| Formula | Symmetry | Case | Functional | Remark | Result | experimental value |
|---|---|---|---|---|---|---|
| CHf2N2Ti(10-10) | P-3m1, No. 164 | 5.5 Å film | MS2 | - | density of states within about 0.2 eV of the Fermi level 0.500 states/eV per atom | - |
| Zr2WMoAl12 | Pmmm | - | EAM (force field) | doubtful: it relaxed to a cell whose proportions differ from the given one's by over 8% | bulk modulus 81 GPa | - |
| niobium mononitride | I41md, No. 109 | Ge replacing N (Ge_N), 10% Ge | DFT-LDA | - | lattice constant a 2.926 Å; lattice constant c 10.41 Å; mean distance from the doped site to its 6 nearest neighbours 2.381 Å; change in volume per atom 6.013 % | - |
| wurtzite magnesia(10-10) | - | 11.5 Å film | HSE06@PBE | - | ionization potential 6.8 eV | MgO (Fm-3m): ionisation energy 9.1 eV (UPS) |
| skippenite (Bi2Se2Te) | R-3m, No. 166 | ultrathin sheet, 2 layers | rev-vdW-DF2 | - | electron affinity 5.3 eV | - |
| γ-titanium monoaluminide(110) | P4/mmm, No. 123 | 12.0 Å film | GGA-PBEsol | - | surface energy 1.8 J/m² | - |
| S3Sb4Se3 | Pmn21, No. 31 | ultrathin sheet, 2 layers | HSE06@PBE | - | calculated smallest direct gap 1.523 eV | S3Sb4Se3 (alloy, Pnma): band gap 1.33 eV (nanostructure, optical absorption) |
| 3R-CuLaO2 | - | neutral La vacancy (V_La), 32-atom cell | GGA-PBEsol | - | mean outward shift of the defect site's first shell of neighbours 0.320 Å; largest shift of a host atom 0.320 Å | - |